Computed values

We ran GLLB-SC on CsPt2O3 (P-3m1, no. 164) and found that its calculated Eg,dir − Eg (GLLB-SC) is 0.13 eV.

We ran r²SCAN on IrAlSi (C2/m) and found that its mean atomic volume is 14.6 Å^3/atom.

When GeTa4O12 (I-4, no. 82) is calculated with PET-MAD, the thermal pressure coefficient at 300 K from a machine-learning potential is 0.91 MPa/K.

When PbSe2 (I4/mcm, no. 140) is calculated with r²SCAN+rVV10, the formation energy is -0.42 eV atom⁻¹.

When α-NaOH is calculated with r²SCAN, the formation energy is -1.43 eV atom⁻¹. In experiments on it, the formation enthalpy is -425.8 kJ/mol (powder, 298.15 K, solution calorimetry in water).

When RbAuF6 (R-3, no. 148) is calculated with HSE06, the calculated smallest valence-to-conduction band separation at the same k-point is 4.50 eV.

We ran r²SCAN on Li2AgB2 (P-6m2) and found that its mean atomic volume is 11.8 Å^3/atom.

When Ra2MnO4 (Fmm2) is calculated with r²SCAN+rVV10, the mean atomic volume is 15.6 Å^3/atom.